Calculated properties

When Ca5In2P6 in Pbam is calculated with DFT-r2SCAN, the cell volume per atom is 23.4 Å3/atom.
When CuAu-ordered CuAlSe2 is calculated with r2SCAN+rVV10, the cell volume per atom is 21.3 Å3/atom. When CuAlSe2 (I-42d) is measured, the volume is 21.54 Å³/atom (diffraction).
We ran DFT-r2SCAN on Li6Pr3Bi3Te4O24 in I4132 and found that its compression modulus is 119 GPa.
When YTaIr2Sb2(101) surface in I-42d is calculated with DFT-r2SCAN (remark: may be polar), the surface energy γ is 1.75 J/m².
We ran DFT-r2SCAN on HfTi2Cu in P4/mmm and found that its largest local moment is 0.81 μB, its μ_0M_s is 0.00 T, its abs(P(EF)) is 0.00 % and its magnetic energy difference ΔE = E_other − EFM (lowest-energy other order) is -21 meV per magnetic atom.
We ran DFT-PBEsol on VReOs6 in P-6m2 and found that its net magnetization is 0.00 μ_B/atom.
When W2Si3As3S4(0001) surface in P-6 is calculated with r2SCAN+D4, the surface energy γ is 0.12 J/m².
When Fr2Rb2Se in R-3m is calculated with DFT-PBEsol, the theoretical Eg is 0.00 eV.